Computed values

BaHfSe₂ (R3m) | PBE (remark: doubtful: it includes the strain energy of another functional's geometry) | E_form -1.0 eV/atom
ordered GaP₀.₂₅As₀.₂₅Sb₀.₅ (I-4) | PBEsol+D3(BJ) (remark: doubtful: it includes the strain energy of another functional's geometry) | E_form -0.2 eV/atom
BaSnTi₂O₆ (Pmm2) | PBE (remark: doubtful: it includes the strain energy of another functional's geometry) | E_form -2.7 eV/atom
ordered ZrGe₀.₅Si₁.₅ (C2) | r2SCAN (remark: doubtful: it includes the strain energy of another functional's geometry) | E_form -0.5 eV/atom
CoRhAl₂ (P4/mmm) | AM05 (remark: doubtful: it includes the strain energy of another functional's geometry) | E_form -0.8 eV/atom
LaPb₂NbO₆ (P4/mmm) | LAK (remark: doubtful: it includes the strain energy of another functional's geometry) | E_form -2.2 eV/atom
titanium monoaluminide (P3m1) | PBE | E_form -0.1 eV/atom; vs experiment: TiAl (P4/mmm): formation enthalpy = -72.7 kJ/mol, or -0.377 eV per atom
Al₅InSb₆ (P31m) | r2SCAN | E_form -0.3 eV/atom
Li₂PbGeS₄ (P-42₁m) | r2SCAN | E_form -0.7 eV/atom
ordered In₀.₄Ga₀.₄Al₀.₂P (R3m) | PBE+D3 (remark: doubtful: it includes the strain energy of another functional's geometry) | E_form -0.4 eV/atom
Zr₅SiN₈ (I-4) | PBE (remark: doubtful: it includes the strain energy of another functional's geometry) | E_form -1.3 eV/atom
Ga₃Al₃P₄As₂ (Pmm2) | SevenNet-l3i5 (machine-learned potential) | E_form -0.5 eV/atom
InBP2 (R3m) | PBEsol | E_form 0.1 eV/atom
Pb5STe4 (R3m) | SCAN (remark: doubtful: it includes the strain energy of another functional's geometry) | E_form -0.2 eV/atom
Ti₂MnRh (P4/mmm) | PBEsol | E_form -0.7 eV/atom
Na2CuBr3 (P-3m1) | AM05 (remark: doubtful: it includes the strain energy of another functional's geometry) | E_form -1.0 eV/atom